Relaxed structures from a DFT study of interstitial Mn in InSb (F-43m)

They can include metastable forms and reference structures, such as a clean host or a free molecule. Learned potentials proposed many of the starting structures, and made any amorphous part.

A periodic cell (In27MnSb27, charge +3), relaxed in r2SCAN+rVV10 with forces of up to 0.16 eV/Å left:
55
Lattice="9.7811 0 -9.7811 0 9.7811 -9.7811 9.7811 9.7811 0" pbc="T T T"
Sb 11.467 11.48 -17.874
Sb 14.688 14.658 -17.93
Sb 17.921 17.97 -17.926
In 9.752 6.559 -16.291
In 16.277 13.034 -16.283
In 9.865 13.156 -16.222
Sb 11.399 8.123 -14.658
Sb 14.73 11.267 -14.733
Sb 17.909 14.661 -14.682
Sb 14.665 17.906 -14.683
Sb 8.209 11.484 -14.613
Sb 11.682 14.763 -14.363
In 9.739 9.714 -13.054
In 9.788 3.287 -13.044
In 13.028 6.516 -13.026
In 6.577 6.557 -13.031
In 13.02 12.639 -13.044
Mn 13.058 16.589 -13.016
Sb 14.377 14.723 -11.685
Sb 17.875 11.476 -11.452
Sb 11.409 4.886 -11.408
Sb 8.134 8.143 -11.355
Sb 14.659 8.124 -11.402
Sb 4.909 11.407 -11.389
Sb 8.133 14.651 -11.371
Sb 11.389 17.892 -11.402
Sb 11.328 11.266 -11.332
In 6.465 3.36 -9.814
In 9.777 6.48 -9.774
In 16.298 6.554 -9.762
In 6.532 9.803 -9.751
In 9.783 13.029 -9.782
In 9.718 0.201 -9.694
In 3.25 6.532 -9.681
In 13.055 9.717 -9.745
Sb 14.601 11.475 -8.195
Sb 8.148 4.886 -8.127
Sb 11.36 8.145 -8.136
Sb 4.917 8.153 -8.149
Sb 8.141 11.445 -8.137
Sb 11.36 14.662 -8.133
In 6.593 0.218 -6.585
In 13.035 6.533 -6.595
In 3.24 3.287 -6.494
In 6.503 6.492 -6.506
In 3.219 9.72 -6.534
In 9.757 9.802 -6.53
Sb 4.869 4.895 -4.875
Sb 8.137 8.158 -4.924
Sb 11.381 11.408 -4.901
In 6.496 3.284 -3.254
In 3.25 0.083 -3.244
In 9.662 6.554 -3.237
In 6.535 9.726 -3.216
In 3.272 3.281 -0.017

A periodic cell (In27MnSb27, charge +3, atomic moments summing to 3.9 μB), relaxed in r2SCAN+rVV10:
55
Lattice="9.7811 0 -9.7811 0 9.7811 -9.7811 9.7811 9.7811 0" pbc="T T T"
Sb 11.451 11.429 -17.9
Sb 14.682 14.661 -17.929
Sb 17.92 17.923 -17.921
In 9.771 6.536 -16.289
In 13.026 9.759 -16.277
In 16.286 13.045 -16.29
Sb 11.402 8.126 -14.659
Sb 14.682 11.375 -14.681
Sb 17.925 14.655 -14.685
Sb 14.685 17.96 -14.687
Sb 8.166 11.434 -14.61
Sb 11.429 14.669 -14.636
In 9.78 3.289 -13.037
In 6.584 6.537 -13.045
In 13.032 6.519 -13.032
In 9.784 9.757 -13.037
In 16.283 9.761 -13.023
In 13.032 12.929 -13.029
Mn 13.044 16.405 -13.022
Sb 11.404 4.885 -11.408
Sb 14.657 8.13 -11.407
Sb 8.144 8.16 -11.384
Sb 4.9 11.42 -11.377
Sb 11.38 11.373 -11.381
Sb 17.902 11.428 -11.444
Sb 8.134 14.658 -11.375
Sb 14.639 14.662 -11.423
Sb 11.372 17.954 -11.379
In 13.038 3.293 -9.782
In 9.793 6.531 -9.793
In 16.289 6.542 -9.774
In 6.524 9.799 -9.759
In 13.041 9.762 -9.781
In 9.771 13.038 -9.772
In 9.703 0.126 -9.695
In 6.56 3.254 -9.72
In 3.235 6.536 -9.694
Sb 14.615 11.43 -8.16
Sb 8.146 4.944 -8.138
Sb 4.897 8.162 -8.138
Sb 11.381 8.164 -8.148
Sb 8.137 11.422 -8.138
Sb 11.374 14.655 -8.135
In 6.589 0.133 -6.578
In 9.735 3.256 -6.552
In 13.044 6.543 -6.587
In 3.241 3.289 -6.497
In 6.49 6.531 -6.491
In 9.758 9.8 -6.523
Sb 4.875 4.884 -4.877
Sb 8.135 8.162 -4.9
Sb 11.376 11.418 -4.901
In 3.248 0.1 -3.247
In 6.498 3.29 -3.24
In 9.693 6.535 -3.238

A periodic cell (In27MnSb27, charge +1, atomic moments summing to 3.8 μB), relaxed in r2SCAN+rVV10:
55
Lattice="9.7811 0 -9.7811 0 9.7811 -9.7811 9.7811 9.7811 0" pbc="T T T"
Sb 11.433 11.435 -17.908
Sb 14.686 14.656 -17.946
Sb 17.923 17.92 -17.925
Sb 11.41 8.137 -14.671
Sb 8.174 11.436 -14.652
Sb 14.701 11.358 -14.706
Sb 17.94 14.653 -14.686
Sb 14.685 17.94 -14.688
Sb 11.51 14.704 -14.587
In 6.574 6.515 -13.052
In 9.77 9.756 -13.054
In 13.044 12.879 -13.051
Mn 13.028 16.372 -13.014
Sb 14.616 14.651 -11.482
Sb 11.415 4.887 -11.416
Sb 8.151 8.149 -11.399
Sb 14.671 8.138 -11.417
Sb 4.899 11.406 -11.401
Sb 11.386 11.363 -11.392
Sb 17.909 11.428 -11.427
Sb 8.143 14.656 -11.404
Sb 11.359 17.951 -11.389
In 6.538 3.28 -9.752
In 9.788 6.511 -9.789
In 6.528 9.783 -9.776
In 13.056 9.761 -9.78
In 9.784 13.038 -9.785
In 9.723 0.087 -9.706
In 3.251 6.523 -9.748
Sb 4.903 8.148 -8.158
Sb 11.398 8.156 -8.16
Sb 8.154 11.415 -8.155
Sb 14.653 11.422 -8.163
Sb 11.404 14.658 -8.151
Sb 8.165 4.907 -8.14
In 6.573 0.079 -6.555
In 13.059 6.527 -6.592
In 3.262 3.264 -6.511
In 9.802 3.298 -6.502
In 0.004 6.521 -6.521
In 6.516 6.513 -6.52
In 3.248 9.752 -6.533
In 9.781 9.785 -6.529
In 6.523 13.036 -6.525
Sb 4.89 4.889 -4.889
Sb 8.148 8.158 -4.913
Sb 11.4 11.409 -4.899
In 3.252 0.035 -3.252
In 0.006 3.261 -3.254
In 6.511 3.259 -3.261
In 3.261 6.513 -3.262
In 9.716 6.521 -3.259
In 6.529 9.758 -3.251
In 3.26 3.26 -0.009
In 6.522 6.523 -0.007

A periodic cell (In27MnSb27, charge +2, atomic moments summing to 4.5 μB), relaxed in r2SCAN+rVV10:
55
Lattice="9.7811 0 -9.7811 0 9.7811 -9.7811 9.7811 9.7811 0" pbc="T T T"
Sb 11.449 11.431 -17.905
Sb 14.684 14.664 -17.93
Sb 17.919 17.919 -17.92
In 9.778 6.53 -16.287
In 13.026 9.76 -16.272
In 16.293 13.041 -16.292
Sb 11.403 8.136 -14.657
Sb 14.682 11.392 -14.681
Sb 17.928 14.663 -14.684
Sb 14.684 17.96 -14.681
Sb 8.159 11.431 -14.61
Sb 11.418 14.674 -14.648
In 9.779 3.283 -13.033
In 6.59 6.531 -13.038
In 13.031 6.516 -13.031
In 9.786 9.755 -13.033
In 16.278 9.76 -13.024
In 13.034 12.94 -13.03
Mn 13.035 16.386 -13.027
Sb 11.404 4.893 -11.408
Sb 14.656 8.137 -11.406
Sb 8.146 8.17 -11.381
Sb 4.901 11.427 -11.377
Sb 11.385 11.388 -11.385
Sb 17.904 11.428 -11.443
Sb 8.135 14.662 -11.381
Sb 14.649 14.67 -11.414
Sb 11.376 17.96 -11.382
In 13.037 3.287 -9.782
In 9.795 6.527 -9.793
In 16.288 6.532 -9.779
In 6.522 9.796 -9.758
In 13.039 9.759 -9.784
In 9.772 13.035 -9.773
In 9.704 0.107 -9.697
In 6.564 3.237 -9.711
In 3.242 6.534 -9.695
Sb 14.613 11.429 -8.154
Sb 8.144 4.952 -8.139
Sb 4.896 8.174 -8.134
Sb 11.383 8.171 -8.147
Sb 8.14 11.428 -8.14
Sb 11.378 14.662 -8.139
In 6.582 0.11 -6.574
In 9.723 3.238 -6.559
In 13.044 6.535 -6.588
In 3.241 3.285 -6.496
In 6.489 6.529 -6.49
In 9.76 9.795 -6.521
Sb 4.874 4.894 -4.877
Sb 8.132 8.173 -4.9
Sb 11.375 11.426 -4.9
In 3.249 0.096 -3.249
In 6.496 3.285 -3.244
In 9.693 6.532 -3.243

A periodic cell (In27MnSb27, charge +1, atomic moments summing to 3.8 μB), relaxed in r2SCAN+rVV10 with forces of up to 0.10 eV/Å left:
55
Lattice="9.7811 0 -9.7811 0 9.7811 -9.7811 9.7811 9.7811 0" pbc="T T T"
Sb 11.42 11.4 -17.969
Sb 14.655 14.657 -17.971
Sb 17.915 17.934 -18.024
In 9.818 13.037 -16.329
In 16.235 13.038 -16.299
In 13.037 16.249 -16.314
Sb 17.967 14.655 -14.773
Sb 14.638 17.977 -14.776
Sb 11.422 8.132 -14.747
Sb 8.128 11.433 -14.749
Sb 14.629 11.423 -14.651
Sb 11.416 14.655 -14.663
In 6.639 6.655 -13.237
In 9.783 9.798 -13.163
In 16.277 9.785 -13.064
In 13.054 13.083 -13.011
Sb 11.401 4.869 -11.452
Sb 14.664 8.102 -11.47
Sb 8.191 8.189 -11.459
Sb 4.874 11.407 -11.46
Sb 8.126 14.658 -11.474
Sb 14.842 14.777 -11.49
Sb 11.422 17.91 -11.472
Sb 17.942 11.38 -11.447
Sb 11.356 11.325 -11.297
Mn 13.056 13.046 -10.143
In 3.322 6.553 -9.854
In 6.597 3.264 -9.816
In 9.757 6.491 -9.844
In 12.987 9.574 -9.785
In 6.498 9.768 -9.846
In 9.617 12.977 -9.791
In 9.817 19.546 -9.826
Sb 14.558 11.425 -8.292
Sb 11.415 14.614 -8.291
Sb 8.167 4.887 -8.153
Sb 4.903 8.152 -8.174
Sb 11.347 8.063 -8.121
Sb 8.057 11.37 -8.128
In 3.275 9.789 -6.553
In 16.297 9.816 -6.619
In 9.784 16.326 -6.617
In 6.526 6.522 -6.55
In 9.75 9.77 -6.548
In 13.004 13.041 -6.525
Sb 4.882 4.888 -4.945
Sb 8.128 8.153 -4.905
Sb 11.373 11.4 -4.928
In 6.494 3.248 -3.314
In 3.23 6.493 -3.314
In 9.766 6.516 -3.298
In 13.03 9.79 -3.309
In 9.76 13.042 -3.293
In 3.254 3.249 -0.038
In 6.506 6.488 -0.045

A periodic cell (In27MnSb27, charge +1, atomic moments summing to 3.8 μB), relaxed in r2SCAN+rVV10 with forces of up to 0.11 eV/Å left:
55
Lattice="9.7811 0 -9.7811 0 9.7811 -9.7811 9.7811 9.7811 0" pbc="T T T"
In 9.762 9.806 -19.51
In 13.02 13.044 -19.479
Sb 11.368 11.439 -17.875
Sb 14.694 14.662 -17.905
Sb 17.938 17.923 -17.887
In 9.795 6.518 -16.262
In 13.045 9.819 -16.294
In 16.319 13.041 -16.269
In 13.04 16.26 -16.288
In 16.263 19.411 -16.2
Sb 11.482 8.122 -14.675
Sb 14.681 11.419 -14.653
Sb 11.388 14.674 -14.652
Sb 17.942 14.673 -14.644
Sb 14.604 17.863 -14.587
Sb 8.035 11.309 -14.531
In 9.782 3.278 -13.002
In 6.557 6.517 -12.998
In 3.233 9.781 -12.997
In 9.913 9.772 -13.017
In 13.053 13.059 -13.045
In 9.773 16.303 -13.021
In 6.482 12.981 -12.87
Sb 11.519 4.876 -11.458
Sb 14.751 8.144 -11.399
Sb 8.186 8.194 -11.427
Sb 11.47 11.441 -11.372
Sb 17.932 11.433 -11.375
Sb 8.174 14.66 -11.38
Sb 14.641 14.707 -11.403
Sb 11.363 17.951 -11.379
Sb 4.825 11.372 -11.309
In 9.999 6.661 -9.909
In 6.542 3.347 -9.81
In 3.237 6.551 -9.77
In 6.553 9.779 -9.754
In 13.141 9.81 -9.784
In 9.797 13.031 -9.747
In 6.553 16.283 -9.742
Sb 8.222 5.084 -8.298
Sb 4.864 8.184 -8.157
Sb 11.506 8.214 -8.11
Sb 8.16 11.415 -8.125
Sb 11.412 14.686 -8.138
Sb 14.75 11.454 -8.033
Mn 7.033 3.118 -6.71
In 6.558 6.608 -6.577
In 3.213 3.282 -6.473
In 9.754 3.313 -6.506
In 9.801 9.797 -6.508
Sb 5.034 4.819 -4.938
Sb 8.176 8.165 -4.88
Sb 11.401 11.415 -4.846
In 3.39 6.515 -3.294
In 6.551 9.805 -3.256

A periodic cell (In27MnSb27, charge +1, atomic moments summing to 3.8 μB), relaxed in r2SCAN+rVV10 with forces of up to 0.11 eV/Å left:
55
Lattice="9.7811 0 -9.7811 0 9.7811 -9.7811 9.7811 9.7811 0" pbc="T T T"
Sb 11.375 11.456 -17.969
Sb 14.687 14.724 -17.986
Sb 17.975 17.982 -17.93
Sb 14.743 11.575 -14.85
Sb 8.15 11.437 -14.693
Sb 11.381 14.705 -14.718
Sb 18.012 14.749 -14.669
Sb 14.674 17.942 -14.686
Sb 11.511 8.231 -14.594
In 6.532 6.549 -13.062
Mn 13.464 9.77 -13.123
In 13.085 13.128 -13.146
In 9.739 9.819 -13.028
In 16.24 9.822 -13.034
Sb 11.535 11.374 -11.474
Sb 11.325 4.826 -11.382
Sb 8.143 8.166 -11.409
Sb 4.89 11.422 -11.43
Sb 17.895 11.417 -11.43
Sb 8.201 14.661 -11.45
Sb 14.691 14.69 -11.44
Sb 11.41 17.95 -11.438
Sb 14.514 8.038 -11.326
In 9.751 6.528 -9.779
In 3.285 6.557 -9.826
In 6.523 9.817 -9.791
In 3.282 13.052 -9.79
In 9.884 13.082 -9.822
In 16.292 13.055 -9.798
In 6.631 16.314 -9.788
In 12.994 9.729 -9.645
Sb 8.101 4.922 -8.157
Sb 4.893 8.179 -8.171
Sb 8.239 11.418 -8.227
Sb 14.688 11.41 -8.162
Sb 11.479 14.706 -8.162
Sb 11.329 8.125 -8.085
In 6.71 13.198 -6.674
In 9.751 3.295 -6.553
In 3.281 9.869 -6.608
In 6.526 0.007 -6.519
In 13.06 6.53 -6.532
In 0.081 6.588 -6.541
In 6.496 6.559 -6.51
In 9.734 9.793 -6.472
In 13.053 13.029 -6.534
Sb 4.891 4.882 -4.903
Sb 8.086 8.187 -4.857
Sb 11.417 11.41 -4.907
In 3.266 0.008 -3.274
In 6.525 3.268 -3.263
In 9.777 6.558 -3.291
In 9.756 12.999 -3.293
In 3.199 6.362 -3.232
In 9.786 9.808 -0.044

A periodic cell (In27MnSb27, charge +1, atomic moments summing to 3.7 μB), relaxed in r2SCAN+rVV10:
55
Lattice="9.7811 0 -9.7811 0 9.7811 -9.7811 9.7811 9.7811 0" pbc="T T T"
Sb 11.404 11.398 -17.927
Sb 14.593 14.576 -17.878
Sb 17.856 17.887 -17.885
Sb 11.435 8.165 -14.684
Sb 8.149 11.389 -14.683
Sb 14.656 11.415 -14.678
Sb 11.389 14.645 -14.675
Sb 17.946 14.687 -14.726
Sb 14.652 17.894 -14.67
In 9.773 9.761 -13.055
In 6.516 13.013 -13.053
In 16.317 16.284 -13.065
In 13.047 19.543 -13.062
In 13.027 13.036 -13.038
Sb 18.012 11.53 -11.478
Sb 11.463 4.917 -11.431
Sb 8.146 8.132 -11.434
Sb 4.887 11.383 -11.433
Sb 11.398 11.391 -11.432
Sb 14.691 14.648 -11.445
Sb 8.138 14.651 -11.424
Sb 11.446 17.891 -11.449
Sb 14.669 8.147 -11.342
Mn 17.044 9.119 -10.476
In 9.782 6.508 -9.818
In 0.098 9.765 -9.821
In 6.513 9.755 -9.806
In 9.766 13.011 -9.801
In 16.302 13.042 -9.792
In 13.076 16.273 -9.813
In 12.992 9.79 -9.749
In 6.458 16.12 -9.711
Sb 8.167 4.878 -8.181
Sb 4.893 8.13 -8.176
Sb 11.392 8.119 -8.162
Sb 8.137 11.385 -8.18
Sb 14.676 11.403 -8.17
Sb 11.427 14.643 -8.213
In 6.533 6.505 -6.562
In 9.769 9.763 -6.561
In 9.761 3.247 -6.53
In 0.087 6.499 -6.546
In 13.008 6.51 -6.51
In 3.285 9.769 -6.545
In 16.245 9.779 -6.482
In 6.549 13.006 -6.519
In 13.049 13.049 -6.547
Sb 11.44 11.366 -4.953
Sb 4.925 4.87 -4.924
Sb 8.164 8.127 -4.929
In 0.13 3.334 -3.387
In 6.57 9.82 -3.354
In 3.314 6.519 -3.32
In 9.771 6.508 -3.27
In 3.239 3.212 -0.04

A periodic cell (In64MnSb64, charge +2, atomic moments summing to 4.5 μB), relaxed in r2SCAN+rVV10:
129
Lattice="-13.0415 0 13.0415 0 13.0415 13.0415 -13.0415 13.0415 0" pbc="T T T"
In -3.266 3.262 0.01
In -0.067 0.074 0.067
In -6.463 6.466 0.059
In -9.785 9.779 0.086
In -3.261 0.009 3.26
In -6.512 3.261 3.255
In -0.01 3.262 3.266
In -9.781 6.521 3.28
In -3.261 6.506 3.261
In -13.041 9.78 3.278
In -6.525 9.776 3.282
In -9.786 13.033 3.28
Sb -4.896 4.89 4.896
Sb -8.155 8.149 4.901
Sb -11.409 11.401 4.899
Sb -14.666 14.664 4.896
In -6.454 0.074 6.454
In -9.783 3.281 6.521
In -3.256 3.262 6.512
In -13.041 6.524 6.522
In -6.526 6.519 6.524
In -0.058 6.466 6.463
In -16.283 9.78 6.521
In -9.784 9.775 6.532
In -3.284 9.776 6.522
In -13.04 13.032 6.523
In -6.529 13.032 6.527
In -9.785 16.274 6.521
Sb -11.413 8.144 8.149
Sb -8.156 4.897 8.154
Sb -4.902 8.149 8.152
Sb -14.662 11.401 8.153
Sb -8.153 11.403 8.151
Sb -17.92 14.683 8.176
Sb -11.408 14.655 8.153
Sb -14.676 17.926 8.174
In -9.784 0.091 9.78
In -13.043 3.281 9.781
In -6.524 3.281 9.781
In -16.282 6.52 9.782
In -9.783 6.527 9.78
In -3.283 6.52 9.779
In -19.475 9.779 9.778
In -13.031 9.775 9.78
In -6.533 9.775 9.781
In -0.09 9.779 9.781
In -16.283 13.033 9.778
In -9.782 13.024 9.781
In -3.282 13.034 9.783
In -13.042 16.273 9.777
In -6.522 16.274 9.784
In -9.782 19.46 9.781
Sb -11.409 4.897 11.407
Sb -14.661 8.149 11.408
Sb -8.152 8.145 11.409
Sb -17.916 11.425 11.429
Sb -11.411 11.403 11.409
Sb -4.901 11.402 11.406
Sb -21.174 14.686 11.431
Sb -14.672 14.663 11.417
Sb -8.153 14.654 11.408
Sb -17.932 17.931 11.422
Sb -11.431 17.902 11.43
Sb -14.689 21.17 11.43
In -9.783 3.282 13.04
In -13.039 6.519 13.038
In -6.524 6.525 13.038
In -16.28 9.776 13.039
In -9.781 9.775 13.03
In -3.28 9.781 13.039
In -13.035 13.033 13.034
In -6.523 13.032 13.038
In -16.301 16.297 13.039
In -9.777 16.273 13.041
In -13.05 19.546 13.048
In -19.552 13.049 13.053
Sb -14.667 4.891 14.667
Sb -11.409 8.149 14.66
Sb -17.923 8.172 14.681
Sb -21.175 11.425 14.687
Sb -14.67 11.417 14.669
Sb -8.155 11.402 14.66
Sb -24.428 14.683 14.684
Sb -17.926 14.676 14.678
Sb -11.419 14.664 14.671
Sb -4.897 14.664 14.665
Sb -21.182 17.931 14.671
Sb -14.677 17.921 14.675
Sb -8.175 17.925 14.676
Sb -17.93 21.182 14.672
Sb -11.432 21.171 14.686
Sb -14.679 24.43 14.678
In -9.782 6.521 16.281
In -13.04 9.776 16.279
In -6.522 9.781 16.281
In -16.303 13.037 16.301
In -9.779 13.034 16.281
In -19.565 16.297 16.303
In -13.041 16.297 16.299
In -16.302 19.558 16.3
Sb -14.681 8.172 17.923
Sb -17.935 11.418 17.932
Sb -11.43 11.425 17.915
Sb -21.186 14.663 17.931
Sb -14.679 14.676 17.924
Sb -8.176 14.683 17.92
Sb -24.429 17.925 17.927
Sb -17.927 17.922 17.924
Sb -11.423 17.931 17.93
Sb -21.172 21.171 17.914
Sb -14.674 21.182 17.929
Sb -17.925 24.43 17.924
In -9.778 9.78 19.474
In -13.054 13.049 19.549
In -16.305 16.298 19.562
In -19.553 19.547 19.552
Sb -14.69 11.426 21.172
Sb -17.933 14.665 21.183
Sb -11.434 14.688 21.171
Sb -21.172 17.904 21.171
Sb -14.673 17.931 21.18
Sb -24.45 21.187 21.194
Sb -17.916 21.17 21.171
Sb -21.182 24.464 21.181
Mn -22.822 22.861 22.822
Sb -14.685 14.683 24.428
Sb -17.928 17.925 24.428
Sb -21.195 21.186 24.45
Sb -24.466 24.463 24.462

A periodic cell (In27MnSb27, charge +2, net moment 5 μB), relaxed in HSE06 with forces of up to 0.11 eV/Å left:
55
Lattice="9.7811 0 -9.7811 0 9.7811 -9.7811 9.7811 9.7811 0" pbc="T T T"
Sb 11.449 11.431 -17.905
Sb 14.684 14.664 -17.93
Sb 17.919 17.919 -17.92
In 9.778 6.53 -16.287
In 13.026 9.76 -16.272
In 16.293 13.041 -16.292
Sb 11.403 8.136 -14.657
Sb 14.682 11.392 -14.681
Sb 17.928 14.663 -14.684
Sb 14.684 17.96 -14.681
Sb 8.159 11.431 -14.61
Sb 11.418 14.674 -14.648
In 9.779 3.283 -13.033
In 6.59 6.531 -13.038
In 13.031 6.516 -13.031
In 9.786 9.755 -13.033
In 16.278 9.76 -13.024
In 13.034 12.94 -13.03
Mn 13.035 16.386 -13.027
Sb 11.404 4.893 -11.408
Sb 14.656 8.137 -11.406
Sb 8.146 8.17 -11.381
Sb 4.901 11.427 -11.377
Sb 11.385 11.388 -11.385
Sb 17.904 11.428 -11.443
Sb 8.135 14.662 -11.381
Sb 14.649 14.67 -11.414
Sb 11.376 17.96 -11.382
In 13.037 3.287 -9.782
In 9.795 6.527 -9.793
In 16.288 6.532 -9.779
In 6.522 9.796 -9.758
In 13.039 9.759 -9.784
In 9.772 13.035 -9.773
In 9.704 0.107 -9.697
In 6.564 3.237 -9.711
In 3.242 6.534 -9.695
Sb 14.613 11.429 -8.154
Sb 8.144 4.952 -8.139
Sb 4.896 8.174 -8.134
Sb 11.383 8.171 -8.147
Sb 8.14 11.428 -8.14
Sb 11.378 14.662 -8.139
In 6.582 0.11 -6.574
In 9.723 3.238 -6.559
In 13.044 6.535 -6.588
In 3.241 3.285 -6.496
In 6.489 6.529 -6.49
In 9.76 9.795 -6.521
Sb 4.874 4.894 -4.877
Sb 8.132 8.173 -4.9
Sb 11.375 11.426 -4.9
In 3.249 0.096 -3.249
In 6.496 3.285 -3.244
In 9.693 6.532 -3.243

A periodic cell (In27MnSb27, charge +1, net moment 4 μB), relaxed in HSE06:
55
Lattice="9.7811 0 -9.7811 0 9.7811 -9.7811 9.7811 9.7811 0" pbc="T T T"
Sb 11.432 11.432 -17.912
Sb 14.686 14.657 -17.947
Sb 17.926 17.923 -17.926
Sb 11.411 8.137 -14.673
Sb 8.169 11.432 -14.652
Sb 14.697 11.361 -14.703
Sb 17.941 14.655 -14.686
Sb 14.69 17.952 -14.691
Sb 11.493 14.699 -14.6
In 6.57 6.515 -13.053
In 9.771 9.755 -13.054
In 13.044 12.89 -13.05
Mn 13.03 16.36 -13.017
Sb 14.63 14.641 -11.464
Sb 11.415 4.887 -11.416
Sb 8.149 8.149 -11.4
Sb 14.671 8.137 -11.416
Sb 4.9 11.409 -11.402
Sb 11.389 11.366 -11.394
Sb 17.914 11.426 -11.424
Sb 8.143 14.657 -11.404
Sb 11.362 17.96 -11.386
In 9.789 6.512 -9.791
In 6.526 9.782 -9.777
In 13.057 9.761 -9.781
In 9.785 13.038 -9.786
In 9.722 0.084 -9.706
In 6.546 3.267 -9.745
In 3.249 6.522 -9.747
Sb 4.901 8.148 -8.158
Sb 11.399 8.157 -8.16
Sb 8.154 11.415 -8.156
Sb 14.653 11.422 -8.161
Sb 11.405 14.659 -8.15
Sb 8.163 4.91 -8.14
In 6.576 0.076 -6.561
In 13.06 6.529 -6.589
In 3.262 3.265 -6.512
In 9.793 3.285 -6.508
In 0.004 6.52 -6.523
In 6.512 6.513 -6.518
In 3.248 9.752 -6.533
In 9.782 9.786 -6.527
In 6.522 13.036 -6.524
Sb 4.889 4.889 -4.889
Sb 8.145 8.158 -4.911
Sb 11.401 11.414 -4.899
In 3.253 0.039 -3.253
In 0.006 3.261 -3.255
In 6.51 3.259 -3.262
In 3.26 6.513 -3.263
In 9.716 6.525 -3.256
In 6.528 9.758 -3.249
In 3.26 3.26 -0.01
In 6.523 6.524 -0.006

A periodic cell (In27MnSb27, charge +1, net moment 6 μB), relaxed in HSE06:
55
Lattice="9.7811 0 -9.7811 0 9.7811 -9.7811 9.7811 9.7811 0" pbc="T T T"
Sb 11.432 11.418 -17.93
Sb 14.69 14.663 -17.942
Sb 17.931 17.927 -17.928
In 13.032 9.771 -16.296
Sb 11.413 8.141 -14.672
Sb 8.153 11.417 -14.652
Sb 14.685 11.393 -14.686
Sb 11.39 14.651 -14.698
Sb 17.937 14.657 -14.689
Sb 14.69 17.945 -14.683
In 9.789 9.771 -13.052
In 6.582 6.517 -13.039
In 16.297 9.775 -13.031
In 13.046 12.966 -13.042
Mn 13.037 16.325 -13.029
Sb 11.415 4.889 -11.415
Sb 14.671 8.143 -11.415
Sb 8.163 8.163 -11.403
Sb 4.901 11.415 -11.401
Sb 11.402 11.393 -11.403
Sb 17.93 11.418 -11.428
Sb 14.699 14.645 -11.385
Sb 8.144 14.662 -11.397
Sb 11.392 17.949 -11.387
In 9.797 6.52 -9.792
In 16.303 6.529 -9.784
In 6.527 9.781 -9.777
In 13.056 9.776 -9.789
In 9.781 13.033 -9.785
In 9.717 0.05 -9.723
In 6.567 3.21 -9.731
In 3.264 6.519 -9.724
Sb 11.406 8.168 -8.165
Sb 8.152 11.409 -8.154
Sb 8.154 4.925 -8.149
Sb 4.899 8.163 -8.141
Sb 14.653 11.416 -8.148
Sb 11.396 14.658 -8.149
In 6.573 0.046 -6.574
In 9.741 3.218 -6.56
In 13.047 6.525 -6.586
In 3.259 3.268 -6.513
In 0.003 6.524 -6.519
In 6.511 6.52 -6.508
In 9.778 9.782 -6.527
In 6.521 13.032 -6.526
Sb 4.888 4.889 -4.889
Sb 8.139 8.168 -4.9
Sb 11.399 11.413 -4.901
In 3.259 0.042 -3.257
In 0.006 3.267 -3.259
In 6.515 3.268 -3.259
In 3.262 6.516 -3.261
In 9.718 6.524 -3.261
In 3.262 3.269 -0.006

A periodic cell (In27MnSb27, charge +3), relaxed in HSE06:
55
Lattice="9.7811 0 -9.7811 0 9.7811 -9.7811 9.7811 9.7811 0" pbc="T T T"
Sb 11.462 11.436 -17.892
Sb 14.679 14.649 -17.919
Sb 17.92 17.911 -17.922
In 9.77 6.529 -16.272
In 13.018 9.736 -16.275
In 16.284 13.018 -16.287
Sb 11.4 8.125 -14.651
Sb 14.682 11.354 -14.684
Sb 17.913 14.648 -14.683
Sb 14.645 17.902 -14.661
Sb 8.19 11.462 -14.601
Sb 11.482 14.708 -14.556
Mn 13.1 16.489 -13.053
In 9.786 3.292 -13.032
In 6.594 6.534 -13.038
In 13.031 6.51 -13.031
In 9.778 9.741 -13.036
In 13.031 12.872 -13.03
Sb 17.893 11.433 -11.464
Sb 14.558 14.698 -11.472
Sb 11.404 4.894 -11.407
Sb 14.651 8.128 -11.405
Sb 8.139 8.162 -11.377
Sb 4.912 11.424 -11.375
Sb 11.368 11.365 -11.371
Sb 8.126 14.655 -11.366
Sb 11.437 17.851 -11.44
In 6.539 3.298 -9.76
In 13.032 3.289 -9.79
In 9.786 6.519 -9.792
In 16.272 6.53 -9.772
In 13.037 9.741 -9.78
In 6.523 9.79 -9.755
In 9.768 13.03 -9.771
In 9.697 0.164 -9.692
In 3.249 6.53 -9.648
Sb 14.603 11.454 -8.185
Sb 8.144 4.941 -8.139
Sb 4.909 8.169 -8.123
Sb 11.371 8.163 -8.149
Sb 8.142 11.419 -8.139
Sb 11.365 14.651 -8.128
In 6.621 0.211 -6.611
In 13.035 6.535 -6.607
In 3.248 3.296 -6.492
In 9.779 3.307 -6.53
In 6.495 6.52 -6.49
In 9.757 9.785 -6.519
Sb 4.876 4.896 -4.876
Sb 8.129 8.164 -4.903
Sb 11.376 11.422 -4.911
In 9.662 6.516 -3.252
In 3.241 0.139 -3.238
In 6.495 3.296 -3.248
In 6.497 9.736 -3.24
